{"formula": "cubic lead titanium oxide", "case": "started as Pmmm", "experiment": "PbTiO3 (P4mm): formation enthalpy -1191 kJ/mol, or -2.468 eV/atom (single crystal, 298 K, Knudsen effusion mass spectrometry with DSC heat capacities)", "xc": "SevenNet-0 (machine-learned potential)", "heat of formation [eV per atom]": -2.32}
{"formula": "NiCoIn", "sg": "P63/mmc", "case": "at 12 GPa", "xc": "DFT (PBE)", "remark": "doubtful", "magnetic moment per atom [μB/atom]": 0.18}
{"formula": "CsRbAgSbCl6", "sg": "F-43m, cubic", "xc": "DFT (r2SCAN)", "electron effective mass m* [mₑ]": 0.36}
{"formula": "La3YO6", "sg": "Pm", "case": "-1.5% biaxial strain in the (001) plane", "xc": "BLYP", "strain energy per atom [meV atom⁻¹]": 1.825, "mean in-plane stress (negative in compression) [GPa]": -1.182}
{"formula": "BaFe2S4", "sg": "I4/m", "xc": "DFT-LDA", "atomic volume [Å³/atom]": 18.7}
{"formula": "CoWP", "sg": "Pnma, orthorhombic", "case": "+3% uniaxial strain along [010]", "xc": "PW91", "density of states N(E) averaged over approximately E_F ± 0.4 eV [states/eV per atom]": 0.598, "strain energy per atom [meV atom⁻¹]": 7.701, "uniaxial stress (+ tensile, − compressive) [GPa]": 7.079}
{"formula": "CdCoF4", "sg": "Cmmm, orthorhombic", "case": "on the lattice of MgCoF4", "xc": "DFT (PBEsol)", "lowest q = 0 optical phonon frequency ν_opt (minus sign if imaginary) [cm⁻¹]": -155.5}
{"formula": "μ-Nb7Co6", "case": "+1% uniaxial strain along [0001]", "xc": "PET-MAD-S 1.6 (machine-learned potential)", "atomic volume [Å³/atom]": 14.3}